Crystal  Space group  System  Method  Remark  Result  lab value
face-centered cubic Mo  -  -  PBE  -  density of states within about 0.2 eV of the Fermi level 1.297 states/eV per atom; mean Fermi velocity 5.368 10⁵ m/s  -
hexagonal NiS  -  -  r²SCAN  -  density of states within about 0.2 eV of the Fermi level 0.657 states/eV per atom; mean Fermi velocity 3.317 10⁵ m/s  -
orthorhombic Mo2Pt3Pd  Pmm2, #25  +2% biaxial strain in the (001) plane  PBEsol  -  density of states within about 0.2 eV of the Fermi level 0.639 states/eV per atom; energy relative to the unstrained cell 20.19 meV/atom; mean in-plane stress, positive in tension 10.80 GPa  -
Ni3Au3Sn2  R-3m  -  PBE  -  density of states within about 0.2 eV of the Fermi level 0.503 states/eV per atom  -
tetragonal SiMoN2  P4/mmm, #123  -  PBEsol  -  density of states within about 0.2 eV of the Fermi level 0.563 states/eV per atom; mean Fermi velocity 5.971 10⁵ m/s  -
cubic Ni2AuBi  Fm-3m, #225  -  SCAN  -  density of states within about 0.2 eV of the Fermi level 0.503 states/eV per atom; mean Fermi velocity 5.794 10⁵ m/s  -
tetragonal As2OTe2  P4/nmm, #129  -  PBE+D3(BJ)  doubtful  density of states within about 0.2 eV of the Fermi level 0.149 states/eV per atom  -
monoclinic Fe2GaN  P2_1, #4  +3% biaxial strain in the (010) plane, other dimensions held  PBEsol  -  density of states within about 0.2 eV of the Fermi level 0.669 states/eV per atom; spin polarisation near the Fermi level -59.94 %; largest spin moment on one atom 1.736 μB; energy relative to the unstrained cell 20.34 meV/atom; mean in-plane stress, positive in tension 9.653 GPa  -
tetragonal rutile VO2  -  -  PBE  -  density of states within about 0.2 eV of the Fermi level 0.462 states/eV per atom; spin polarisation near the Fermi level 97.49 %; largest spin moment on one atom 1.175 μB  -
cubic Li2Y  Fd-3m, #227  -  PBEsol  -  density of states within about 0.2 eV of the Fermi level 0.864 states/eV per atom  -
rhombohedral TaWMoN3  R3, #146  -1.5% biaxial strain in the (0001) plane  PBE  -  density of states within about 0.2 eV of the Fermi level 0.484 states/eV per atom; energy relative to the unstrained cell 10.02 meV/atom; mean in-plane stress, positive in tension -10.71 GPa  -
trigonal Mo2Ti2CN3  P3m1, #156  -  PBE  -  density of states within about 0.2 eV of the Fermi level 0.541 states/eV per atom; spin polarisation near the Fermi level -21.31 %; largest spin moment on one atom 0.463 μB  -
cubic LaH2  -  -  PW91  -  density of states within about 0.2 eV of the Fermi level 0.321 states/eV per atom; mean Fermi velocity 5.032 10⁵ m/s; Drude plasma energy (mean over directions) 3.931 eV; resistivity times mean free path, ρλ (mean over directions) 16.76 10⁻¹⁶ Ω m²  LaH2 (Fm-3m): plasma energy 3.88 eV (film, ellipsometry)
HfCoPtSi2  Cmme  on the lattice of HfCoNiSi2  r²SCAN  -  density of states within about 0.2 eV of the Fermi level 0.418 states/eV per atom  -
CaHg2Sb2  I4/mmm  at 8 GPa  r²SCAN  -  density of states within about 0.2 eV of the Fermi level 0.412 states/eV per atom  -
trigonal InBPAs  P3m1, #156  +1.6% biaxial strain in the (10-10) plane, other dimensions held  PBEsol  -  density of states within about 0.2 eV of the Fermi level 0.091 states/eV per atom; energy relative to the unstrained cell 6.399 meV/atom; mean in-plane stress, positive in tension 3.323 GPa  -